Simulation summary

compound, symmetry, case, functional, remark, result, expt.
AlCo2Cu2, I4/mmm, -, r²SCAN, doubtful: it relaxed to a cell whose proportions differ from the given one's by over 8%, net magnetization 0.61 Bohr magnetons per atom, -
MgNi2Pd3, P-3m1, -, WC, -, net magnetization 0.24 Bohr magnetons per atom, -
Hf4HgPd, P4/mmm, -, BLYP, -, K_0 108 GPa, -
chalcopyrite AgGaS2, I-42d, -, AM05, -, V/N 21.1 Å^3/atom, volume = 21.15 Å³/atom (diffraction)
B4N3P, P3m1, -, PET-OMat-S (machine-learned potential), -, V/N 7.2 Å^3/atom, -
Ca2PtNi3, R-3m, -, LDA, -, V/N 15.1 Å^3/atom, -
bcc elemental tantalum, -, -1% uniaxial deformation along [001], EAM (force field), -, "energy difference ΔE with respect to the unstrained lattice 0.766 meV atom⁻¹; uniaxial stress (+ tensile, − compressive) -1.325 GPa", -
Br6CsInSr, P312, -, PBEsol+D3(BJ), doubtful: it includes the strain energy of another functional's geometry, formation energy -1.72 eV/atom, -
ordered Ga0.875Al0.125S, P3m1, "uniaxial ε_[11-20] = +1%, ε_⊥ = 0", PET-MAD-S 1.6+D3(BJ) (machine-learned potential), without LO-TO splitting, highest optical phonon frequency at Γ 442 cm⁻¹, -
Ni2GeO6, C2/m, -, r2SCAN+rVV10, without LO-TO splitting, highest optical phonon frequency at Γ 671 cm⁻¹, -
TaNiCu4, F-43m, -, optB88-vdW, -, V/N 12.7 Å^3/atom, -
Cs2O2Zn, I4/mmm, -, HSE, -, calculated E_g^dir 3.485 eV, -
Hg4MgSe4Te, Imm2, -, HSE, -, calculated E_gap 0.34 eV, -
Al4As4BSb, Imm2, -, PET-OMAD-S (machine-learned potential), without LO-TO splitting, highest optical phonon frequency at Γ 548 cm⁻¹, -
CaFeO8S2, C2/m, -, B3LYP, -, net magnetization 0.33 Bohr magnetons per atom, -
MgZnAl, F-43m, -, AM05, -, formation energy 0.06 eV/atom, -
Ge2Si2Y, P-3m1, -, MS2, -, DOS near E_F (about ±0.2 eV) 0.495 states/eV per atom, -
ordered MoS0.5Se1.5, P-1, -, r2SCAN+rVV10, -, V/N 20.8 Å^3/atom, -
B2Nb4SSn, P-6m2, -, PET-OMat-S (machine-learned potential), without LO-TO splitting, highest optical phonon frequency at Γ 636 cm⁻¹, -
PtAuCuIn, F222, -, PET-MAD-S 1.6 (machine-learned potential), -, V/N 16.1 Å^3/atom, -
ordered NaAlS0.5Te0.5Se, C2, -, vdW-DF-cx, -, directionally averaged hole effective mass (harmonic mean) 1.462 mₑ, -
chalcopyrite zinc tin diarsenide, -, (001) in-plane biaxial strain of +0.5%, GGA-PBEsol, -, energy difference ΔE with respect to the unstrained lattice 0.312 meV atom⁻¹; mean biaxial stress (tension positive) 0.411 GPa, -
elemental silicon (Si), -, -, AFQMC, -, K_0 101 GPa, bulk modulus = 97.8 GPa
defect chalcopyrite cadmium selenogallate, -, at the lattice parameters of MnGa2Se4, GGA-PBEsol, -, calculated E_gap 1.37 eV, "unstrained CdGa2Se4 (defect chalcopyrite, I-4): band gap = 2.43 eV (298 K)"